| crystal | symmetry | case | theory | calculated energy gap [eV] | experiment |
|---|---|---|---|---|---|
| As1 B3 Ga3 N5 | Cm, No. 8 | under uniaxial strain of +2.4% in the [100] direction, other dimensions fixed | DFT-PBEsol | 0.28 | - |
| ZrO2 | P42/nmc | - | GW (G0W0@LDA) | 5.67 | band gap = 5.8 eV (tetragonal) |
| BC2P | P2221 | -3.6% uniaxial strain along [100] | GW (G0W0@PBE) | 1.43 | - |
| GeHf5N8 | Pm | - | HSE06@PBE | 2.42 | - |
| Bi1 Hf1 K1 O6 Sr1 | F-43m, No. 216 | biaxial ε∥ = +1.5%, (111) plane | PBE0@PBE | 3.39 | - |
| Al1 K1 O6 Ti2 | Amm2, No. 38 | in the unit cell of KAlZr₂O₆ | r2SCAN0 | 5.50 | - |
| Ag1 Br4 Cu3 | P-43m, No. 215 | - | DFT-HSE06 | 2.06 | - |
| Al3 Ga2 In1 N6 | Cm, No. 8 | - | HSE06@PBE | 3.12 | - |
| Ga4AlP5 | Cm | - | HSE06@PBE | 2.30 | - |
| gallium orthoniobate | C2/m, No. 12 | biaxial ε∥ = +0.75%, (010) plane | DFT-r2SCAN | 3.99 | - |
| Co1 Hf4 Ir3 Sb4 | P-43m, No. 215 | uniaxially strained by +3% along [111] | mBJ | 1.12 | - |
| Mo1 S1 Se3 V1 | P3m1, No. 156 | - | DFT-PBE | 0.00 | - |
| wurtzite zinc telluride | - | - | r2SCAN0 | 3.38 | ZnTe (P63mc): band gap = 2.3 eV (nanostructure, micro-photoluminescence of single nanowires at room temperature) |
| Hf1 Mn2 O6 Ti1 | R3, No. 146 | - | DFT-PBE | 0.78 | - |
| Li2 Nb1 O6 Ta1 | R3, No. 146 | uniaxially strained by +1.5% along [1-100] | HSE06@PBE | 5.40 | - |
| Mo1 S4 Sn1 | P3m1, No. 156 | - | DFT-PBEsol | 0.00 | - |